Compound  Symmetry  experiment  Method  a-axis length [angstrom]  Cell parameter along the c axis [angstrom]
Cd2EuAs2  P-3m1  a = 4.44, c = 7.327 Å (trigonal layered, powder XRD Rietveld refinement)  DFT (PBEsol)  4.418  7.084